First-principles data

Ga4AlPAs4 in Cm
functional: DFT (LDA)
computed smallest direct gap: 0.868 eV

B₃NAs₂ in Imm2
functional: WC
computed smallest direct gap: 0.675 eV

InAlBN3 in P3m1
functional: HSE06@PBE
computed smallest direct gap: 1.149 eV

Cs₂Pb₂F₃Br₃ in Pmm2
functional: HSE06@PBE
computed smallest direct gap: 3.688 eV

ordered Cd₀.₂Zn₀.₈Se in I-4m2
functional: hybrid DFT (HSE06)
computed smallest direct gap: 2.015 eV
expt.: Cd0.2Zn0.8Se (alloy, zincblende, F-43m): band gap 2.37 eV (film, 300 K, spectroscopic ellipsometry)

Al2NP in P-6m2
functional: hybrid DFT (HSE06)
computed smallest direct gap: 1.517 eV

ScB₇N₈ in Cm, +3% strain along [010], no Poisson relaxation
functional: PBE+D3(BJ)
computed smallest direct gap: 1.655 eV

α-CsCl in Pm-3m, +1% biaxial strain in the (111) plane, other dimensions held
functional: GW (G0W0@PBE)
computed smallest direct gap: 7.784 eV
expt.: unstrained CsCl (Pm-3m): band gap 8.0 eV

ScGe₂SbTe₅ in P3m1, +3.6% uniaxial deformation along [11-20]
functional: r2SCAN0
remark: doubtful: the step to a band edge, which was taken from another method's bands, may not hold here
computed smallest direct gap: 1.155 eV

AlNbO₄ in Imm2, (001) in-plane biaxial strain of +3%, no out-of-plane cell relaxation
functional: DFT (PBE)
computed smallest direct gap: 3.598 eV

BaCa₂S₃ in P-3m1, keeping the BaSr₂S₃ lattice
functional: PBE0@PBE
computed smallest direct gap: 4.552 eV

H₂ZrTeO₆ in R-3
functional: GW (G0W0@PBEsol)
computed smallest direct gap: 5.091 eV